Within GGA-PBEsol, RaMnTeO6 (space group P312) (at 4 GPa) is found to have a calculated bandgap energy of 0.96 eV.
LaCuSb$_{2}$O$_{7}$Cl (space group No. 123) (pressurized to 12 GPa) was studied in r²SCAN, where its calculated bandgap energy equals 0.00 eV.
Within HSE03, Ag$_{2}$Te$_{2}$Se (space group No. 12) (ε$_{biax}$ = -4.5% in the (001) plane) is found to have a calculated bandgap energy of 0.00 eV.
Within r²SCAN, Ti$_{2}$CrCN$_{2}$ (space group No. 42) (pressurized to 8 GPa) is found to have a calculated bandgap energy of 0.00 eV.
Within LDA, Ba$_{2}$SrPbS$_{4}$ (space group No. 10) is found to have a calculated bandgap energy of 2.07 eV.
NaYSn$_{2}$O$_{6}$ (space group No. 123) was studied in HSEsol, where its calculated bandgap energy equals 3.26 eV.
Within HSE12s, FeCu$_{12}$In$_{3}$ (space group No. 123) (under uniaxial strain of +3% in the [100] direction) is found to have a calculated bandgap energy of 0.00 eV.
Cu2CdSnTe4 (space group I-42m) was studied in optB88-vdW, where its calculated bandgap energy equals 0.00 eV.
spinel Ge$_{2}$SiN$_{4}$ (ε$_{biax}$ = -1.5% in the (001) plane) was studied in HSE06@PBE, where its calculated bandgap energy equals 2.84 eV.
C$_{10}$H$_{7}$F$_{2}$N$_{3}$O (space group No. 2) (pressurized to 0.5 GPa) was studied in PBEsol+D3(BJ), where its calculated bandgap energy equals 3.17 eV.
Within HSE, Ga$_{3}$Al$_{3}$N$_{4}$P$_{2}$ (space group No. 156) is found to have a calculated bandgap energy of 0.00 eV.
Within sX-LDA, ScPb$_{2}$TaO$_{6}$ (space group No. 127) (under uniaxial strain of -1% in the [100] direction) is found to have a calculated bandgap energy of 2.36 eV.
Within HSE, Lu$_{3}$PbC (space group No. 221) (in the unit cell of Lu$_{3}$SnC) is found to have a calculated bandgap energy of 0.00 eV.
AlGaO$_{3}$ (space group No. 15) was studied in DD-r2SCANH, where its calculated bandgap energy equals 6.34 eV. Experimentally, AlGaO3 (alloy, R-3c) has a band gap of 6.45 eV (film, XPS energy-loss onset).
Fe3N (space group P6322) (spins up-down-up-down) was studied in GGA-PBEsol, where its calculated bandgap energy equals 0.00 eV.
GeSiO$_{3}$ (space group No. 221) was studied in GGA-PBEsol, where its calculated bandgap energy equals 2.38 eV.
Within HISS, Mn$_{4}$CuC$_{2}$As (space group No. 187) is found to have a calculated bandgap energy of 0.00 eV.
Within SOGGA, Zr$_{2}$CoPd$_{3}$Ge$_{3}$ (space group No. 38) is found to have a calculated bandgap energy of 0.00 eV.
Within r2SCAN+rVV10, copper(II) metasilicate (space group No. 51) (ε$_{biax}$ = -2.4% in the (001) plane) (remark: not the ground state) is found to have a calculated bandgap energy of 1.27 eV. As measured, unstrained CuSiO3 (dehydrated dioptase, R-3) has a band gap of 3.52 eV (powder, 300 K, UV-VIS reflectance).
Within HSE, indium sesquioxide (space group No. 12) (pressurized to 10 GPa) is found to have a calculated bandgap energy of 2.40 eV. In the lab, In2O3 (Ia-3) shows an optical gap of 3.75 eV (undoped).
Within mBJ, rock-salt zinc monoxide (ε = -1.5% along [111], all other strain components zero) is found to have a calculated bandgap energy of 2.89 eV. When unstrained ZnO (P63mc) is measured, the band gap is 3.2 eV (bulk).
Within GGA-PBEsol, MgHf$_{4}$N$_{5}$ (space group No. 71) (in the unit cell of MgTi$_{4}$N$_{5}$) is found to have a calculated bandgap energy of 0.00 eV.
Within PBEsol0, Sr$_{2}$UZnO$_{6}$ (space group No. 225) is found to have a calculated bandgap energy of 4.35 eV.
Ti$_{5}$Ir$_{6}$Cu (space group No. 71) was studied in HSEsol, where its calculated bandgap energy equals 0.00 eV.